First-principles data

- CaMgAu2Sn (I-4m2), on the lattice of SrMgAu2Sn: HSE06 hybrid DFT lowest optical-branch frequency at the BZ center (negative for an imaginary mode) 45.09 cm⁻¹
- Hf2ZrGa3Al6 (Fmmm, no. 69), at 4 GPa: rMS-RPBEl mean atomic volume 16.8 A^3/atom
- L10 FePt (P4/mmm, no. 123), +1% axial strain in the [100] direction: HSE12s (remark: without LO-TO splitting) maximum zone-center phonon frequency (no LO-TO splitting) 216 cm⁻¹
- CoBi2O6 (P-31m, no. 162), +1.6% axial strain in the [0001] direction: HSE06 hybrid DFT net magnetic moment μ 0.33 μ_B/atom
- Sn2Si3C4Ge (R3m, no. 160), at 6 GPa: OFR2 mean atomic volume 13.9 A^3/atom
- CuGaSn (F-43m, no. 216): rSCAN N(E) within ~0.2 eV of EF 0.337 states/eV per atom, mean Fermi speed 11.97 10⁵ m/s
- VZr2 (P6/mmm, no. 191): RPA@PBEsol (remark: doubtful: it includes the strain energy of another functional's geometry) formation enthalpy 0.27 eV/atom
- Cd4S3Te (R3m): Stillinger-Weber (force field) mean atomic volume 26.9 A^3/atom
- In5NP2As2 (R3m, no. 160): vdW-DF3-opt1 lowest optical-branch frequency at the BZ center (negative for an imaginary mode) 30.22 cm⁻¹
- Be3Zn2SeTe4 (R3m, no. 160), -2.25% axial strain in the [11-20] direction: SG4 mean atomic volume 22.9 A^3/atom
- LiFeZrSnO6 (R3): PBEsol+SOC (remark: not the ground state) theoretical bandgap 0.59 eV
- Pb5SeTe4 (C2/m), +2% biaxial strain in the (010) plane: r2SCAN meta-GGA mean atomic volume 34.6 A^3/atom
- CuBiTiS4 (Imma): DFT (PBEsol) lowest optical-branch frequency at the BZ center (negative for an imaginary mode) 37.20 cm⁻¹
- HgGa4Sb4Te (R3m, no. 160): r²SCAN+SOC (remark: doubtful: it includes the strain energy of another functional's geometry) formation enthalpy -0.22 eV/atom
- In4BSb5 (Imm2, no. 44): DFT (PBEsol) lowest optical-branch frequency at the BZ center (negative for an imaginary mode) 32.20 cm⁻¹
- Al4P2AsSb (R3m, no. 160): r2SCAN meta-GGA harmonic mean of the directional hole effective masses 0.285 m0
- Ag2ZnBr4 (I-4, no. 82): HISS+SOC lowest optical-branch frequency at the BZ center (negative for an imaginary mode) 28.67 cm⁻¹
- NaKPdC2 (P3m1, no. 156): DFT-LDA (remark: doubtful) harmonic mean of the directional hole effective masses 0.738 m0
- Co2ZrGe2 (I4/mmm, no. 139), (110) plane strained biaxially by -0.8%: PET-OMat-S (machine-learned potential) mean atomic volume 14.6 A^3/atom
- Mg5ZnO6 (P-3m1, no. 164), (0001) plane strained biaxially by +0.75%: revM11 theoretical bandgap 11.41 eV
- Nb3W3Ge2Si (P-62m, no. 189): rMS-RPBEl N(E) within ~0.2 eV of EF 0.355 states/eV per atom
- CdHg2SeTe2 (P3m1): SCAN+rVV10 mean atomic volume 32.3 A^3/atom
- AlInO2Cl2 (Pmm2): r²SCAN+D3(BJ) theoretical bandgap 3.93 eV
- LaSF (R-3m): r2SCAN meta-GGA mean atomic volume 23.3 A^3/atom [experiment: LaSF (P4/nmm): volume 18.96 Å³/atom (diffraction)]
- Sr3Sc4O9 (R3, no. 146): rigid-ion Morse (force field) (remark: doubtful) incompressibility 132 GPa
- Sr2CoO3 (Immm, no. 71): CHGNet 0.3.0 (machine-learned potential) lowest optical-branch frequency at the BZ center (negative for an imaginary mode) 88.89 cm⁻¹
- ordered MgS0.5Te0.5 (R3m, no. 160), (0001) plane strained biaxially by +4.5%: PET-MAD-S 1.6 (machine-learned potential) strain energy Es 26.64 meV per atom, mean in-plane stress σ∥ (positive = tensile) 3.206 GPa
- Ti4Pt4Sn3Si (Amm2, no. 38): r2SCAN meta-GGA formation enthalpy -0.96 eV/atom
- ordered Cs0.75K0.25H (Cmmm, no. 65): PET-OMat-S (machine-learned potential) polycrystalline shear modulus in the Voigt-Reuss-Hill approximation 7.43 GPa, E_Hill 17.50 GPa, frequency of the highest optical mode at Γ in the computed cell 722.7 cm⁻¹, isotropic Poisson ratio (VRH) 0.178, longitudinal wave velocity of the polycrystalline aggregate 2.523 km s⁻¹, transverse elastic wave velocity in the polycrystal 1.579 km s⁻¹
- W3MoSe4Te4 (Pmm2, no. 25): PBEsol+DMFT largest long-lived d-shell local moment in the paramagnetic state 0.076 μ_B, maximum equal-time d-shell moment 1.766 μ_B
- ZrIBr2 (Ama2): HSE06+D3(BJ) mean atomic volume 31.6 A^3/atom
- TaHfW3 (I4mm, no. 107): DFT (PBEsol) formation enthalpy -0.01 eV/atom